Computed values

PtY2Te, (11-20)-oriented slab, thickness ≈ 12 Å, indices referred to the ordered cell, Ir substituted for the outermost Pt
functional: r2SCAN
computed energy gap: 0.0 eV

YGaF6 [Fm-3m], (001) surface, 8.1 Å film
functional: HISS
computed energy gap: 8.6 eV

cubic Sb4SiSe8 [No. 216]
functional: MS2
computed energy gap: 0.7 eV

monoclinic Pt2SnSSe5 [No. 8]
functional: optB88-vdW
computed energy gap: 0.5 eV

orthorhombic Al4Ni2HfY [No. 38], (010)-oriented surface, 8.1 Å thick film
functional: HSE06
computed energy gap: 0.0 eV

orthorhombic Al3Mo4SiGe4 [No. 44]
functional: HSE06
computed energy gap: 0.0 eV

Ag4Cu [Pmmm]
functional: PBEsol
computed energy gap: 0.0 eV

orthorhombic Al3NiCoIr [No. 38], (010)-oriented surface, 8.2 Å thick film
functional: HSE06
computed energy gap: 0.0 eV

CsGaH2 [P21/m]
functional: RS-DDH
computed energy gap: 1.6 eV

SnSe3 [P21/m]
functional: MS1
computed energy gap: 0.0 eV

BaNi2Si [R-3m], (11-20) surface, 12.0 Å film
functional: HSE06
computed energy gap: 0.0 eV

Al3GaTeSeS2 [Pm]
functional: LDA
computed energy gap: 1.4 eV

monoclinic Pt2Rh2Ti3 [No. 12]
functional: HSE06
computed energy gap: 0.0 eV

cubic InCo4S8 [No. 216], (001)-oriented surface, 4.8 Å thick film
functional: rMS-RPBEl
computed energy gap: 0.0 eV

Ti2GaC [R-3m], (11-20) surface, 7.6 Å film
functional: MS1
computed energy gap: 0.0 eV

hexagonal Zn4RhIrSi2 [No. 187], (11-20)-oriented surface, 10.1 Å thick film
functional: HSE06
computed energy gap: 0.0 eV

hexagonal CuPt3Y2 [No. 194], (10-10)-oriented surface, 9.4 Å thick film
functional: HISS
computed energy gap: 0.0 eV

hexagonal BiPd2 [No. 189], (10-10)-oriented surface, 13.3 Å thick film
functional: HSE06
computed energy gap: 0.0 eV
experiment: bulk BiPd2 (B8_1, P63/mmc): band gap 0 eV (a metal, no gap)

monoclinic RbBr2Cl [No. 8], (010)-oriented surface, 10.2 Å thick film
functional: LDA
computed energy gap: 1.9 eV

NaGaO2 [Pna21], (010) surface, 7.2 Å film
functional: r2SCAN
computed energy gap: 3.0 eV

tetragonal AlFeGe [No. 129], (001)-oriented surface, 10.9 Å thick film
functional: HISS
computed energy gap: 0.0 eV

monoclinic Sn3AuSb [No. 14], (001)-oriented surface, 17.8 Å thick film
functional: PBEsol+D3(BJ)
computed energy gap: 0.0 eV

Pd3Cu [P63/mmc], (0001) surface, 4.4 Å film
functional: HSE06
computed energy gap: 0.0 eV

rhombohedral InCdPS [No. 160], (11-20)-oriented surface, 8.3 Å thick film
functional: AM05
computed energy gap: 1.7 eV

trigonal AsP [No. 156], isolated sheet, 1-layer-thick film
functional: HISS
computed energy gap: 2.9 eV
experiment: bulk P0.5As0.5 (alloy, Cmce): band gap 0.26 eV (absorption edge from polarised infrared reflection)

orthorhombic AlBiO3 [No. 62], (100)-oriented surface, 5.4 Å thick film
functional: HSE06
computed energy gap: 4.3 eV

rhombohedral ZnK4P2 [No. 166]
functional: HSE03
computed energy gap: 1.5 eV

monoclinic Si4PN3 [No. 12]
functional: HSE06
computed energy gap: 0.8 eV

orthorhombic Al2GaAs2Sb [No. 44], (010)-oriented surface, 12.4 Å thick film
functional: HSE12s
computed energy gap: 1.2 eV

rhombohedral CuGePSe [No. 160], (11-20)-oriented surface, 13.4 Å thick film
functional: HSE06
remark: doubtful
computed energy gap: 0.4 eV

monoclinic Na2Ge2BiSbTe6 [No. 8]
functional: PBEsol
computed energy gap: 0.7 eV

monoclinic In2AgBa2 [No. 12], (010)-oriented surface, 7.8 Å thick film
functional: HSE06
computed energy gap: 0.0 eV